Computed values

Calculations on Ga$_3$AlAs$_4$ (P3m1) with GGA-PBE yield a density of 4.692 g/cm³, a mean distance to the nearest neighbour of 2.485 Å, a lattice constant a of 4.052 Å, a lattice constant c of 13.34 Å and a mean distance from the As site to its 4 nearest neighbours of 2.488 Å.
With vdW-DF-cx, we obtain for SnSi$_4$Ge$_5$ (Imm2) (strained +1.5% in shear between [001] and [100]) a calculated smallest direct gap of 0.404 eV.
When Sb2Te3 (R-3m) at ambient pressure is measured, the volume is 31.97 Å³/atom (302 K, diffraction). Calculations on Sb$_2$Te$_3$ (R$\bar{3}$m) (under 3 GPa pressure) with r2SCAN+rVV10 yield a volume of 30.6 Å³/atom.
In the lab, SbI3 (R-3) shows a volume of 42.20 Å³/atom (diffraction). Calculations on trigonal SbI$_3$ with PBE+D3(BJ) yield a volume of 40.3 Å³/atom.
With PET-OMat-S (machine-learned potential), we obtain for Ge$_3$Sn$_3$N$_8$ (P$\bar{6}$) an elastic constant C44 of 43.37 GPa, a Poisson's ratio (Hill average) of 0.269, a Vickers hardness (empirical estimate) of 7.661 GPa, a longitudinal speed of sound in a polycrystal of 5.380 km/s, a transverse speed of sound in a polycrystal of 3.023 km/s and an elastic Debye temperature of 409.2 K.
With GGA-PBEsol, we obtain for Cd$_2$HgZnS$_4$ (P3m1) (P3m1 ordering, 10% unlike pairs) a calculated band gap of 0.33 eV.
With SevenNet-l3i5 (machine-learned potential), we obtain for Rb$_2$Sn$_2$O$_5$ (P4/mmm) a volume of 16.9 Å³/atom.
With LDA, we obtain for Co3NiSi4 (R3) (remark: doubtful: it includes the strain energy of another functional's geometry) an energy of formation of -0.67 eV/atom.
Calculations on BaSb$_2$ (P2$_1$/m) (+1.5% uniaxial deformation along [010]) with GGA-PBE yield a longest distance from Ba to its first shell of neighbours of 4.546 Å and a mean transverse strain of -0.454 %.
Calculations on Na3BrI2 (P-3m1) (+3% biaxial strain in the (0001) plane) with GGA-PBE (remark: without LO-TO splitting) yield a top optical phonon of 160 cm-1.
With vdW-DF-C09, we obtain for Rb2RuF6 (P-3m1) a net moment of 0.22 μB/atom.
With PBE+U, we obtain for LiErSe$_2$ (R$\bar{3}$m) a net moment of 0.75 μB/atom.
In experiments on unstrained Cu2O (cuprite, Pn-3m), the band gap is 2.2 eV. Calculations on cuprite (Cu$_2$O) (+3% uniaxial deformation along [111]) with GGA-PBEsol yield a calculated smallest direct gap of 0.488 eV.
Calculations on Cr$_3$GaB$_4$ (Pmmm) with GGA-PBEsol yield an energy of formation of -0.40 eV/atom.
With PBE+D3(BJ), we obtain for Bi$_2$SbTe$_3$ (P3m1) (under biaxial strain of -2% in the (0001) plane) a volume of 32.2 Å³/atom.
With GGA-PBE, we obtain for Hg2SSe (P-4m2) (remark: doubtful) a volume of 28.9 Å³/atom.